Computed values

According to DFT-HSE06, neutral interstitial oxygen (O<sub>i</sub>) in CrOCl (space group Pmmn) (24-atom cell) has a theoretical largest energy gap near the Fermi level of 3.389 eV, a theoretical electronic gap between occupied and empty levels of 3.389 eV, a total spin moment per cell of 24 Bohr magnetons and a highest spin magnetic moment among all atomic sites of 2.914 Bohr magnetons. In the lab, undoped CrOCl (Pmmn) shows a band gap of 2.8 eV.
According to DFT-PBEsol, Ga4PAs3 (space group Amm2) (under -1.5% of biaxial strain in the (001) plane) has a theoretical largest energy gap near the Fermi level of 0.758 eV and a theoretical electronic gap between occupied and empty levels of 0.758 eV. In experiments on Ga4PAs3 (alloy, F-43m), the band gap is 1.72 eV (film, photoluminescence).
According to DFT-PBE, ordered Ge<sub>0.25</sub>Si<sub>0.75</sub>O<sub>2</sub> (space group Cmmm) has a theoretical largest energy gap near the Fermi level of 3.435 eV and a theoretical electronic gap between occupied and empty levels of 3.435 eV.
At the RPBE level, a neutral P-on-In antisite in In2PAs (space group P-4m2) (32-atom cell) shows a theoretical largest energy gap near the Fermi level of 0.252 eV and a theoretical electronic gap between occupied and empty levels of 0.252 eV.
At the SCAN level, ordered Ge<sub>0.1</sub>Si<sub>0.9</sub> (space group I-4) (remark: doubtful: the k-points may have missed a band edge, or a crossing of bands) shows a theoretical largest energy gap near the Fermi level of 0.839 eV and a theoretical electronic gap between occupied and empty levels of 0.839 eV.
According to DFT-HSE06, Zn substituting for In in ScCu2InO4 (space group P-3m1) (under -1% of biaxial strain in the (0001) plane, 1 in 4) has a theoretical largest energy gap near the Fermi level of 2.205 eV, a theoretical electronic gap between occupied and empty levels of 0.000 eV, a total spin moment per cell of 1 Bohr magnetons and a highest spin magnetic moment among all atomic sites of 0.182 Bohr magnetons.
According to DFT (LDA), substitutional antimony on the germanium site (Sb<sub>Ge</sub>) in rhombohedral perovskite CsGeBr<sub>3</sub> (1 in 7) has a theoretical largest energy gap near the Fermi level of 0.371 eV and a theoretical electronic gap between occupied and empty levels of 0.000 eV.
At the DFT-HSE06 level, Te substituting for S (site 1 of 2) in Ga2SeS (space group P3m1) (1 in 8) shows a theoretical largest energy gap near the Fermi level of 1.890 eV and a theoretical electronic gap between occupied and empty levels of 1.890 eV.
According to PBE+D3(BJ), matlockite-type BaFCl (space group P4/nmm) has a theoretical largest energy gap near the Fermi level of 5.453 eV and a theoretical electronic gap between occupied and empty levels of 5.453 eV.
At the HSE06@PBE level, a neutral tellurium vacancy defect (v<sub>Te</sub>) (next to 4 Cd) in Cd<sub>2</sub>MgSeTe<sub>2</sub> (space group P3m1) (24-atom cell) shows a theoretical largest energy gap near the Fermi level of 1.691 eV and a theoretical electronic gap between occupied and empty levels of 1.691 eV.
At the revPBE level, a neutral scandium vacancy defect (v<sub>Sc</sub>) (site 2 of 3) in AlSc<sub>5</sub>N<sub>6</sub> (space group P2/m) (24-atom cell) shows a theoretical largest energy gap near the Fermi level of 0.680 eV and a theoretical electronic gap between occupied and empty levels of 0.000 eV.
According to PBE0@PBE, Hf2GeSiO8 (space group I-4) has a theoretical largest energy gap near the Fermi level of 7.287 eV and a theoretical electronic gap between occupied and empty levels of 7.287 eV.
According to DFT (LDA), substitutional zinc on the indium site (Zn<sub>In</sub>) in InSc<sub>2</sub>N<sub>3</sub> (space group P-3m1) (under +3% of biaxial strain in the (0001) plane ({111} on the underlying cubic axes), 1 in 4) (remark: doubtful: the moment doesn't fit the electron count, so bands are partly filled on this k-mesh) has a theoretical largest energy gap near the Fermi level of 1.041 eV and a theoretical electronic gap between occupied and empty levels of 0.000 eV.
According to DFT-PBEsol, Zn<sub>3</sub>STe<sub>2</sub> (space group P3m1) has a theoretical largest energy gap near the Fermi level of 0.282 eV and a theoretical electronic gap between occupied and empty levels of 0.282 eV.
At the DFT-r2SCAN level, neutral silicon on the germanium site (Si<sub>Ge</sub>) in ordered Ge<sub>0.5</sub>Si<sub>0.5</sub>O<sub>2</sub> (space group Pmn2<sub>1</sub>) (48-atom cell) shows a theoretical largest energy gap near the Fermi level of 3.750 eV and a theoretical electronic gap between occupied and empty levels of 3.750 eV.
According to DFT (LDA), a neutral O vacancy (next to 2 Sc and 1 Sn) in Sc4SnO8 (space group C2/m) (26-atom cell) has a theoretical largest energy gap near the Fermi level of 2.138 eV and a theoretical electronic gap between occupied and empty levels of 2.138 eV.
At the TPSS level, substitutional arsenic on the bismuth site (As<sub>Bi</sub>) in a sheet of BiLaO<sub>2</sub>I<sub>2</sub> (1 in 4) shows a theoretical largest energy gap near the Fermi level of 2.320 eV and a theoretical electronic gap between occupied and empty levels of 2.320 eV.
At the DFT-HSE06 level, a neutral sulfur vacancy defect (v<sub>S</sub>) (next to 2 Hf and 1 Sn) in a sheet of SnHf<sub>3</sub>Se<sub>2</sub>S<sub>6</sub> (36-atom cell) shows a theoretical largest energy gap near the Fermi level of 1.137 eV and a theoretical electronic gap between occupied and empty levels of 1.137 eV.
At the DFT-HSE06 level, substitutional aluminum on the cadmium site (Al<sub>Cd</sub>) (site 2 of 4) in ordered Cd<sub>0.8</sub>Zn<sub>0.2</sub>S<sub>0.6</sub>Se<sub>0.4</sub> (space group R3m) (8.33% Al) shows a theoretical largest energy gap near the Fermi level of 1.301 eV and a theoretical electronic gap between occupied and empty levels of 0.000 eV.
At the DFT-r2SCAN level, substitutional chlorine on the oxygen site (Cl<sub>O</sub>) in VGaSr<sub>2</sub>O<sub>6</sub> (space group Fm-3m) (1 in 24) shows a theoretical largest energy gap near the Fermi level of 0.776 eV and a theoretical electronic gap between occupied and empty levels of 0.525 eV.
According to HSE06@PBE, Ga<sub>3</sub>AsN<sub>2</sub> (space group Cmc2<sub>1</sub>) has a theoretical largest energy gap near the Fermi level of 2.287 eV and a theoretical electronic gap between occupied and empty levels of 2.287 eV.
At the RPBE level, substitutional chlorine on the sulfur site (Cl<sub>S</sub>) in ordered PbS<sub>0.25</sub>Se<sub>0.25</sub>Te<sub>0.5</sub> (space group Fmmm) (12.5% Cl) shows a theoretical largest energy gap near the Fermi level of 0.492 eV and a theoretical electronic gap between occupied and empty levels of 0.000 eV.
At the RPBE level, a neutral phosphorus vacancy defect (v<sub>P</sub>) (site 3 of 5) in Al<sub>6</sub>P<sub>5</sub>As (space group Pm) (24-atom cell) shows a theoretical largest energy gap near the Fermi level of 0.457 eV and a theoretical electronic gap between occupied and empty levels of 0.000 eV.
At the DFT-r2SCAN level, a neutral sulfur vacancy defect (v<sub>S</sub>) (site 1 of 2) in LiHS (space group Pmc2<sub>1</sub>) (24-atom cell) shows a theoretical largest energy gap near the Fermi level of 4.352 eV and a theoretical electronic gap between occupied and empty levels of 4.352 eV.